First-principles data

## anhydrite (calcium sulphate), under uniaxial strain of +0.8% in the [100] direction
rVV10 results
calculated smallest direct gap: 6.431 eV

## CdRb₄P₂ [R3̄m]
PBEsol+D3(BJ) results
calculated smallest direct gap: 1.002 eV

## Al₂Ga₄InAs₇ [R3m], in the unit cell of InGa₄Al₂P₇
r²SCAN results
calculated smallest direct gap: 1.353 eV

## Ga₃AlMg₂O₈ [R3̄m], [112̄0], [11̄00] shear strain component = +4.5%
PBEsol+D3 results
calculated smallest direct gap: 3.369 eV

## β-cristobalite SiO2 [I-42d], +3% biaxial strain in the (100) plane
HSE06 results
calculated smallest direct gap: 7.209 eV
strain energy per atom: 8.226 meV atom⁻¹
⟨σ_∥⟩ (tension positive): 3.084 GPa
measured: unstrained SiO2 (P42/mnm): optical gap = 8.75 eV (single crystal, 290 K, optical absorption threshold)

## Sr₄TeSe₃ [Pmmm]
r2SCAN+D3(BJ) results
calculated smallest direct gap: 2.369 eV

## Ga₂SrBa₂AsP₃ [Cm]
MS1 results
calculated smallest direct gap: 0.333 eV

## copper tantalum sulfide [P4̄3m]
HSE06 results
calculated smallest direct gap: 2.104 eV

## Al2WO6 [P-31m], at 10 GPa
HSE06 results
calculated smallest direct gap: 4.397 eV

## ferroelectric orthorhombic hafnium dioxide, under uniaxial strain of -1.5% in the [001] direction
GW (G0W0 from r2SCAN) results
calculated smallest direct gap: 6.524 eV
measured: unstrained HfO2 (monoclinic, P21/c): smallest direct gap = 5.61 eV (powder, 300 K, diffuse reflectance)

## gallia [R3m], in the unit cell of Al₂O₃
HSE06 results
calculated smallest direct gap: 5.093 eV
measured: unstrained Ga2O3 (β, C2/m): smallest direct gap = 4.9 eV (ARPES)

## Si₃GeSn₂ [I4̄m2], +3% biaxial strain parallel to (001), zero out-of-plane strain
B3LYP results
calculated smallest direct gap: 0.715 eV